Calculated properties

Task: estimate the PBEsol result for HfScV$_2$Al$_4$Sb$_4$ (space group C222) (SL with (m, n) = (2, 2)).
Answer: ρ 6.884 g/cm^3, average nearest-neighbor distance 2.758 Å, lattice parameter along the a axis 5.306 Å, b 9.263 Å, length of lattice vector c 18.07 Å and Sc–neighbour distance averaged over the 10 closest atoms 2.917 Å

Q: What does PBEsol give for GaSbSe3 (space group Cc)?
A: The calculated electronic band gap is 1.06 eV.

Q: What does PBE+D3(BJ) give for a sheet of InTe (two monolayers stacked with a 180° twist, tellurium above tellurium)?
A: The electron affinity (EA) is 3.93 eV.

Task: estimate the PBEsol result for EuIn$_2$SiGe (space group P4mm) (SL with (m, n) = (1, 1)).
Answer: magnetic moment per atom 1.38 μB per atom

Task: estimate the PBE+D3(BJ) result for a sheet of PbI2 (two layers, turned 180°, I over I).
Answer: electron affinity (EA) 3.77 eV

Task: estimate the PBE result for Sb2FeGaO6 (space group R3) (remark: not the ground state).
Answer: magnetic moment per atom 0.50 μB per atom

Q: What does HSE06@PBE give for a sheet of SnSe$_2$?
A: The E$_{vac}$ − E$_{VBM}$ is 6.46 eV.

Q: What does PET-OMAD-S+D3(BJ) (machine-learned potential) give for 1T-HfS$_2$ (space group P-3m1)?
A: The polycrystalline shear modulus in the Voigt-Reuss-Hill approximation is 33.03 GPa, the Hill Young's modulus E$_H$ is 81.06 GPa, the c$_{11}$ is 143.0 GPa, the c$_{12}$ is 27.76 GPa, the c$_{13}$ is 21.56 GPa and the c$_{33}$ is 58.49 GPa.

Task: estimate the PET-OMAD-S+D3(BJ) (machine-learned potential) result for a sheet of SnZnSe2 (two layers, turned 180°, Se over Se).
Answer: bilayer E$_{bind}$ per unit area 0.360 J/m2

Task: estimate the rev-vdW-DF2 result for a sheet of InGaS2 (two layers, turned 180°, S over In) (remark: doubtful).
Answer: electron affinity (EA) 5.19 eV

Task: estimate the LDA result for Sn (space group Fm-3m).
Answer: direction-averaged Drude plasma frequency 10.48 eV and direction-averaged ρλ 6.741 10⁻¹⁶ Ω m²

Q: What does rSCAN give for Ag$_5$CuIn$_2$ (space group Pmm2)?
A: The calculated electronic band gap is 0.00 eV.

Q: What does PBEsol give for A15 V$_3$Si (space group Pm-3n)?
A: The average volume per atom is 12.7 Å³ per atom.
In the lab, V3Si (Pm-3n) shows a volume of 13.24 Å³/atom (diffraction).

Q: What does WC give for LaCeBr$_6$ (space group P-6)?
A: The magnetic moment per atom is 0.12 μB per atom.

Task: estimate the PBE result for ordered CoS$_{0.5}$Se$_{0.5}$ (space group P-6m2).
Answer: average DOS within approximately ±0.4 eV of the Fermi level 0.957 states/eV per atom

Q: What does AM05 give for zinc-blende Si$_{0.5}$Ge$_{0.5}$ (SL with (m, n) = (1, 1))?
A: The average volume per atom is 21.3 Å³ per atom.

Task: estimate the MACE-MPA-0 (machine-learned potential) result for LiAlPBr (space group P6$_3$mc).
Answer: average volume per atom 26.0 Å³ per atom

Task: estimate the HSE06 result for a sheet of WTe2 (two layers, parallel, Te over a hollow) (remark: doubtful).
Answer: electron affinity (EA) 3.41 eV

Task: estimate the PET-MAD-S 1.6 (machine-learned potential) result for Cd$_2$SiGeN$_4$ (space group P3m1) (SL with (m, n) = (1, 1)).
Answer: average volume per atom 12.8 Å³ per atom

Task: estimate the PET-OMat-S+D3(BJ) (machine-learned potential) result for InI (space group Cmcm).
Answer: average volume per atom 35.8 Å³ per atom
Experiment gives it a volume of 37.20 Å³/atom (diffraction).

Q: What does r2SCAN give for Ca$_2$ScReO$_6$ (space group Fm-3m) (remark: doubtful)?
A: The spin polarisation near the Fermi level is 86.40 % and the largest local magnetic moment (spin contribution) is 1.560 μB.

Q: What does PBE+D3(BJ) give for ordered TaSe$_{1.75}$S$_{0.25}$ (space group Cm)?
A: The ρ is 8.548 g/cm^3, the average nearest-neighbor distance is 2.559 Å, the lattice parameter along the a axis is 25.92 Å, the b is 3.406 Å, the length of lattice vector c is 5.914 Å and the angle between the a and c axes of the conventional cell is 103.1 °.

Task: estimate the SevenNet-0 (machine-learned potential) result for MnCoAs$_4$ (space group P2/m).
Answer: average volume per atom 15.7 Å³ per atom

Q: What does vdW-DF2 give for cubic Laves phase SrPd2 (space group Fd-3m) (remark: doubtful: it includes the strain energy of another functional's geometry)?
A: The formation enthalpy is -0.78 eV/atom.